Mg₃ZnS₄ (Cm)
functional: r2SCAN
calculated density: 2.536 g/cm³
average distance from each atom to its closest neighbor: 2.392 Å
lattice constant a: 14.54 Å
length of lattice vector b: 3.962 Å
unit-cell edge length c: 6.871 Å
conventional-cell β: 118.1 degrees

C15 CaAl2 (Fd-3m)
functional: PBEsol
lattice constant a: 7.937 Å
experimental value: a = 8.04 Å (C15 (Cu2Mg type), diffraction)

scheelite-type YVO₄(001) slab (I4₁/a), film thickness 11.3 Å
functional: PBE
surface formation energy: 0.61 J m⁻²

As4SeS5, sheet
functional: LDA
mh* (harmonic average over directions): 0.564 m0

Zn₂SO(110) slab (P4/mmm), film thickness 9.5 Å
functional: PBEsol
computed smallest direct gap: 1.435 eV

rock-salt AlAs (Fm3̄m), point defect Se_As, 1-in-27 replacement
functional: SevenNet-l3i5 (machine-learned potential)
ΔE_sub: -0.86 eV

Fe3CoNi3 (Imm2), (100) surface, 6.2 Å film
functional: PBEsol
computed bandgap: 0.00 eV

CdMgO₂(101̄0) slab (R3̄m), film thickness 5.4 Å
functional: PBEsol
average distance from each atom to its closest neighbor: 1.994 Å
film thickness t from the outermost nuclear positions: 7.763 Å
shortest interatomic distance d_min: 1.881 Å

Fe₃Ni (Cmmm)
functional: PBEsol
length of lattice vector b: 3.904 Å
unit-cell edge length c: 7.838 Å
calculated density: 8.518 g/cm³
average distance from each atom to its closest neighbor: 2.417 Å
shortest interatomic distance d_min: 2.413 Å

AlB3P4 (P-43m), neutral P interstitial, 32-atom cell, from the pure elements
functional: PBE+D2
remark: doubtful: it includes the strain energy of another functional's geometry
formation energy: 3.70 eV

Ge₃Si₃N₈ (C2), point defect Va_Si⁰ (site 1 of 2), supercell of 28 atoms
functional: PBE+D3
total magnetization of the cell: 4 Bohr magnetons
largest atomic spin magnetic moment: 0.630 Bohr magnetons

SnGeBi₄Te₈ (Cm)
functional: PBE0@PBE
remark: doubtful: the step to a band edge, which was taken from another method's bands, may not hold here
computed bandgap: 0.61 eV

zinc-blende HgSe
functional: r2SCAN+D3(BJ)-ATM
volume: 29.2 Å^3/atom
experimental value: volume 28.15 Å³/atom (diffraction)

Al2PAs (R3m), (11-20) surface, 9.9 Å film
functional: revPBE
computed bandgap: 0.87 eV

BaLa₂Cl₈(100) slab (C2/m), film thickness 12.6 Å
functional: PBE+D3(BJ)
remark: doubtful: it includes the strain energy of another functional's geometry
surface formation energy: 0.41 J m⁻²

Hg₃STe₂ (P3m1), point defect Cd_Hg (next to 4 Te), 1-in-12 replacement
functional: r2SCAN
lattice constant a: 4.505 Å
unit-cell edge length c: 11.04 Å
average distance from the dopant site to its 4 nearest neighbors: 2.808 Å
relative change in mean atomic volume: -0.058 %

cubic BP(110) slab, film thickness 6.4 Å
functional: PBE
surface formation energy: 1.93 J m⁻²

MgSiTe3 (R3m), sheet, 1 layer
functional: r2SCAN
remark: doubtful
workfunction: 4.90 eV

ScVC₂(112̄0) slab (R3̄m), film thickness 4.6 Å
functional: PBE
average distance from each atom to its closest neighbor: 2.053 Å
film thickness t from the outermost nuclear positions: 3.181 Å
shortest interatomic distance d_min: 1.965 Å

BCT-ZnO(100) slab, film thickness 11.1 Å
functional: WC
E_vac − E_CBM: 4.67 eV
experimental value: ZnO (P63mc): electron affinity 4.17 eV (conduction band minimum relative to vacuum)

4H-SnS₂, 2D sheet, 1 ML
functional: PBE+D3(BJ)
mh* (harmonic average over directions): 0.459 m0

CaCo2P2 (I4/mmm), (100) surface, 7.6 Å film
functional: LDA
D(E) averaged from about 0.2 eV below to about 0.2 eV above EF: 0.537 states/eV per atom
largest atomic spin magnetic moment: 0.000 Bohr magnetons

wurtzite CdS (P6₃mc), point defect Br_S, 1-in-24 replacement
functional: MACE-MPA-0 (machine-learned potential)
ΔE_sub: -0.07 eV

WP₂(010) slab (Cmc2₁), film thickness 11.1 Å
functional: PBE
D(E) averaged from about 0.2 eV below to about 0.2 eV above EF: 0.371 states/eV per atom